Calculated properties

Calculations on tetragonal NaYGe₂O₆ (space group P4/mmm, tetragonal) (under 16 GPa pressure) with PBEsol yield a ΔV/V0 of -6.590 %.
With PBEsol, we obtain for 2H-aluminum phosphide a lowest optical phonon frequency at Γ (imaginary shown as negative) of 97.85 cm-1 and an average high-frequency dielectric constant of 8.409. Experimentally, AlP (F-43m) has an electronic permittivity of 7.54.
With HSE06, we obtain for trigonal B₂NSb (space group P3m1, trigonal) a computed band gap of 0.00 eV.
With MACE-MPA-0+D3(BJ) (machine-learned potential), we obtain for orthorhombic InGaPAs (space group Pmm2, orthorhombic) ((001) plane strained biaxially by -1.5%) (remark: without LO-TO splitting) a maximum zone-center phonon frequency (no LO-TO splitting) of 330 cm-1.
Calculations on trigonal CrTiNbN₃ (space group P-3m1, trigonal) (P-3m1-type order, 0% pairs of dissimilar atoms) with MS2 yield an electronic DOS in a window of about ±0.4 eV centered on the Fermi energy of 0.388 states/eV per atom, a DOS spin polarization near EF of -8.49 % and a largest atomic spin magnetic moment of 2.392 μ_B.
With PBEsol, we obtain for monoclinic GaSc₃O₆ (space group Cm, monoclinic) (remark: doubtful: it includes the strain energy of another functional's geometry) a ΔEf of -3.11 eV/atom.
With LAK, we obtain for trigonal TiSnS₃Se (space group P3m1, trigonal) (remark: doubtful: the gap is so narrow that the bands may be crossed or inverted) a computed band gap of 0.12 eV.
With PBE, we obtain for cubic HfPtSi (space group F-43m, cubic) a lowest optical phonon frequency at Γ (imaginary shown as negative) of 177.7 cm-1.